{"compound": "Pd2Si", "space_group": "P-62m", "system": "-1% biaxial strain in the (0001) plane", "method": "LDA", "volume per atom [A^3/atom]": 14, "observed": "unstrained Pd2Si (P-62m): volume = 13.94 Å³/atom (diffraction)"}
{"compound": "orthorhombic KScTi2O6", "space_group": "Amm2", "method": "GGA-PBEsol", "volume per atom [A^3/atom]": 12}
{"compound": "EuPdPtAs2", "space_group": "P4/nmm", "system": "+1.5% biaxial strain in the (001) plane", "method": "GGA-PBE", "volume per atom [A^3/atom]": 20}
{"compound": "orthorhombic Co3SiP2", "space_group": "Cmc21", "method": "GGA-PBE", "volume per atom [A^3/atom]": 12}